DFT results

Mn-Fe-Ni compound MnFeNi₆ (P4/mmm, No. 123), +2.4% strain applied along the [001] axis | DFT (PBE) | calculated band gap: 0.00 eV
Ir-Co-Al compound IrCoAl₄ (Cmmm, No. 65), +1.5% strain along [100], no Poisson relaxation | AM05 | density of states within about 0.2 eV of the Fermi level: 0.428 states/eV per atom
strontium scandium niobium oxide Sr₂ScNbO₆ (I4/m, No. 87) | mBJ (remark: doubtful) | hole mass (harmonic mean over directions): 2.442 m_e
K₄Cl₃Br (Pmmm, No. 47), -2.4% isotropic strain within the (010) plane | LAK | calculated smallest direct gap: 5.825 eV
Ga₂TeSe (P6̄m2, No. 187) | PET-MAD-S 1.6+D3(BJ) (machine-learned potential) (remark: without LO-TO splitting) | highest zone-center phonon: 304 cm-1
δ-GaSe (P63mc) | r²SCAN+rVV10 | formation energy: -0.68 eV/atom [measured: GaSe (P-6m2): formation enthalpy -159 kJ/mol, or -0.824 eV/atom (298 K)]
cadmium magnesium gallium oxide CdMgGa₄O₈ (F4̄3m, No. 216), +1% isotropic strain within the (001) plane | DFT (PBEsol) | density: 5.820 g/cm³ | mean distance to the nearest neighbour: 2.005 Å | shortest distance from O to its first shell of neighbours: 1.985 Å | longest distance from O to its first shell of neighbours: 2.109 Å | strain normal to the (001) plane: -1.343 %
Ni-V compound NiV₂ (Fm3̄m, No. 225) | PET-OMat-S (machine-learned potential) | elastic constant C11: 151.1 GPa | elastic constant C12: 136.1 GPa | elastic constant C44: -5.73 GPa
GdRh3B (Pm-3m), -1.2% uniaxial strain along [001] | DFT (PBEsol) | magnetic moment: 1.40 μB/atom [measured: unstrained GdRh3B (cubic perovskite, Pm-3m): saturation moment per atom 1.384 μB (powder, in a saturating field, SQUID magnetometry)]
tungsten aluminum nitride WAlN₂ (P3m1, No. 156), (0001) plane strained biaxially by +2.4%, remaining dimensions unchanged | DFT (PBEsol) | density of states within about 0.2 eV of the Fermi level: 0.704 states/eV per atom | mean Fermi velocity: 2.373 10⁵ m/s | energy relative to the unstrained cell: 19.49 meV/atom | mean in-plane stress, positive in tension: 11.72 GPa
tungsten phosphide WP (P6̄m2, No. 187) | DFT (PBEsol) | formation energy: -0.49 eV/atom
TiPtSi (Pnma), -4.5% biaxial strain in the (001) plane | PET-MAD-S 1.6 (machine-learned potential) | lowest optical phonon at the zone centre (negative if imaginary): 83.04 cm⁻¹
orthorhombic CaH₂, -2.4% isotropic strain within the (010) plane | DFT (PBE) | calculated band gap: 2.89 eV
Ru5Pt (P-6m2) | PET-OMat-S (machine-learned potential) | lowest optical phonon at the zone centre (negative if imaginary): 68.53 cm⁻¹
cobalt chromium germanide Co₄Cr₄Ge₇ (I4/mmm, No. 139) | DFT (PBE) | volume: 13.6 Å³/atom
TaNb3N4 (P3m1) | PET-OMAD-S (machine-learned potential) | shear modulus (Hill average): 29.24 GPa | Young's modulus (Hill average): 84.29 GPa | elastic constant C11: 238.9 GPa | elastic constant C12: 209.9 GPa | elastic constant C13: 232.6 GPa | elastic constant C33: 486.6 GPa
InGaSeTe (Cm), -1.5% biaxial strain in the (100) plane | PBE+D3(BJ) | lattice constant a: 16.96 Å | lattice constant b: 3.995 Å | lattice constant c: 6.858 Å | density: 5.622 g/cm³ | mean distance to the nearest neighbour: 2.607 Å | shortest distance from Se to its first shell of neighbours: 2.504 Å
Ta-Mo compound TaMo₅ (P2/m, No. 10) | EAM (force field) | bulk modulus: 255 GPa
hcp Y (P6₃/mmc, No. 194) | DFT (PBEsol) | volume: 31.2 Å³/atom [measured: volume 33.18 Å³/atom (diffraction)]
Zn₄SeS₃ (P4̄3m, No. 215), under 15 GPa pressure | GW (G0W0 from PBE) | calculated band gap: 3.27 eV
Cd₂SSe (P6̄m2, No. 187) | PBEsol+D3 (remark: without LO-TO splitting) | highest zone-center phonon: 223 cm-1
LuYAl2O6 (P4/mmm) | HSE06@PBE | calculated band gap: 4.76 eV
Fe-Pt-Ni compound Fe₃PtNi₂ (C2/m, No. 12) | PET-OMat-S (machine-learned potential) | volume: 12.2 Å³/atom
Co-Fe compound CoFe (P2₁/m, No. 11) | RPBE | formation energy: -0.05 eV/atom